[GGA-PBEsol] trigonal Hg3ZnSe2Te2 (space group P3m1): shear modulus (Hill average) = 15.20 GPa, Young's modulus (Hill average) = 41.22 GPa, elastic constant C11 = 67.26 GPa, elastic constant C12 = 39.60 GPa, elastic constant C13 = 32.69 GPa, elastic constant C33 = 85.78 GPa
[mBEEF] ScSb (space group P63/mmc) (remark: doubtful: it includes the strain energy of another functional's geometry): formation energy = -1.0 eV per atom [measured: ScSb (Fm-3m): formation enthalpy = -224 kJ/mol (298 K, direct synthesis calorimetry)]
[HISS] tetragonal intermetallic TaFe2Ni2Zn (space group P-4m2), (2+2) SL: theoretical band gap = 0.0 eV
[HSEsol] monoclinic intermetallic Ag2Zn2InGa (space group Pm): density of states within about 0.4 eV of the Fermi level = 0.234 states/eV per atom
[PET-OMat-S (machine-learned potential)] CoFeAl4 (space group P4/mmm): bulk modulus = 133 GPa
[rev-vdW-DF2] tetragonal intermetallic Mg4Ru2CuAg (space group P4/mmm), (3+3) SL (remark: doubtful: it includes the strain energy of another functional's geometry): formation energy = 0.0 eV per atom
[PET-OMat-S (machine-learned potential)] monoclinic HfTiWAl2Ga (space group P2/m), (2+2) SL: formation energy = -0.3 eV per atom
[vdW-DF2] tetragonal intermetallic CuCo2Sn (space group P4/mmm): formation energy = 0.3 eV per atom
[GGA-PBEsol] monoclinic CsGdSeS (space group P2/m), (1+1) SL: transverse speed of sound in a polycrystal = 2.076 km/s, elastic Debye temperature = 220.1 K
[r2SCAN+D3(BJ)] GaAlSeS, ultrathin sheet, parallel-stacked bilayer, Se on top of Se: theoretical band gap = 1.8 eV
[r²SCAN] tetragonal Ca2Mn2SbAsH2 (space group P4mm), (1+1) SL (remark: not the ground state): density of states within about 0.4 eV of the Fermi level = 0.498 states/eV per atom, spin polarisation near the Fermi level = 3.64 %, largest spin moment on one atom = 3.135 μB
[GGA-PBEsol] Ca2SnPbAsP (space group P4mm), 1 + 1 superlattice: volume = 26 Å³ per atom
[r²SCAN] orthorhombic intermetallic Pd2AlCu (space group Pmma), (2+2) SL: formation energy = -0.6 eV per atom
[HSE] tetragonal SrNiPdGaSi (space group P4/nmm), (1+1) SL: density of states within about 0.4 eV of the Fermi level = 0.438 states/eV per atom
[EAM (force field)] tetragonal intermetallic W8CoNi (space group P4/m), (1+1) SL: bulk modulus = 229 GPa
[optPBE-vdW] tetragonal intermetallic AuAlZn (space group P4/nmm), (3+3) SL: formation energy = -0.3 eV per atom